We ran phonons alone in PBEsol, at 300 K on ZrN (No. 194) and found that its electron λ_mfp(300 K) is 10.1 nm.

We ran r²SCAN+rVV10 on Ge4Te3Se (No. 160) and found that its ρ is 5.73 g/cm³, its E_compound − E_competing phases is 15 meV atom⁻¹ and its cohesion energy is 3.40 eV atom⁻¹.

When Cu4Si5S8 (No. 82) is calculated with HSE06, the calculated minimum direct energy gap is 3.06 eV, the ρ is 2.40 g/cm³ and the E_compound − E_competing phases is 65 meV atom⁻¹.

We ran PBE0 on KOsF6 (R-3) (remark: the magnetic order is undecided) and found that its magnetization M is 0.0 μB/atom.

When (SF3)(BF4) (No. 156) is calculated with rev-vdW-DF2, the volume per atom is 15 Å³ per atom. As measured, (SF3)(BF4) (Pnma) has a volume of 13.77 Å³/atom (diffraction).

When Al2SiC (No. 160) is calculated with r2SCAN, the volume per atom is 14 Å³ per atom.

When CsTlBa2V2O8 (No. 4) is calculated with r2SCAN, the shear modulus μ is 24 GPa and the Young's modulus of elasticity is 62 GPa.

When Ag2ZnSnS4 (I-4) is calculated with r2SCAN, the ε_∞ (r2SCAN) is 6.76.

We ran r²SCAN+rVV10 on CdGa2GeAs4 (No. 121) and found that its E_f is -0.3 eV atom⁻¹.

When a (1 2 1)-oriented ZrW2N4 surface (No. 58) is calculated with r2SCAN, the surface energy σ is 2.3 J/m².

When Rb2Si4O9 (No. 176) is calculated with r2SCAN, the E_f is -2.9 eV atom⁻¹. Experiment gives Rb2Si4O9 (phase not stated) a formation enthalpy of -1030 kcal/mol (298 K).

We ran r²SCAN+rVV10 on the (100) surface of Sb3AsO6 (Pc) and found that its surface energy σ is 0.6 J/m².

When a (30-31)-oriented ScIn3S6 surface (No. 163) is calculated with r2SCAN, the valence band maximum below the vacuum level is 6.6 eV.

We ran r²SCAN+rVV10 on RbB4N4 (No. 164) and found that its ρ is 1.89 g/cm³, its E_compound − E_competing phases is 26 meV atom⁻¹, its cohesion energy is 6.25 eV atom⁻¹ and its electronic density of states at the Fermi level N(E_F) is 0.09 per eV per atom.

When tetragonal GeO2 (temperature: 300) is calculated with r²SCAN+rVV10, the c-axis lattice thermal conductivity at 300 K from the Boltzmann transport equation with r2SCAN is 65.02 W/(m·K). Measurements on GeO2 (P42/mnm) find a thermal conductivity of 52.9 W/(m K) (film, 1100 nm, along c, 300 K, time-domain thermoreflectance).

When Nb2SiTe4 (No. 14) is calculated with r²SCAN+rVV10, the ρ is 6.58 g/cm³, the E_compound − E_competing phases is -26 meV atom⁻¹ and the cohesion energy is 4.62 eV atom⁻¹.

When SnBi3Sb6 (No. 160) is calculated with r²SCAN+rVV10, from the Fermi surface, the direction-averaged plasma frequency is 3.07 eV.

When YZr4N6 (No. 63) is calculated with r2SCAN, the ρ is 6.36 g/cm³, the E_compound − E_competing phases is -22 meV atom⁻¹, the cohesion energy is 6.97 eV atom⁻¹ and the electronic density of states at the Fermi level N(E_F) is 0.11 per eV per atom.

When SrY2H4O2 (No. 139) is calculated with r2SCAN, the magnetization M is 0.0 μB/atom.

When K5Se3 (No. 87) is calculated with r²SCAN+rVV10, the calculated Kane energy at the minimum direct band gap is 0.00 eV.

We ran PBEsol on Sc3ZrNb2N6 (No. 63) and found that its bulk modulus is 267 GPa.

When CoNi2Pt (No. 123) is calculated with r2SCAN, the maximum local magnetic moment is 2.11 μ_B, the volume magnetization μ_0M is 0.98 T, the abs(P(E_F)) is 65 % and the energetic preference for ferromagnetism over the lowest-lying alternative ordering is 80 meV per magnetic atom.

When a (1 1 2)-oriented Be2TeSe surface (No. 115) is calculated with r2SCAN, the valence band maximum below the vacuum level is 5.8 eV.

We ran PBEsol+U+V on orthorhombic GdMn2O5 (element: Mn) and found that its mean U_LR is 7.26 eV, its mean extended Hubbard parameter V for metal–ligand pairs (linear response) is 1.13 eV and its d-orbital contribution to the valence band maximum from PBEsol+U+V is 10 %.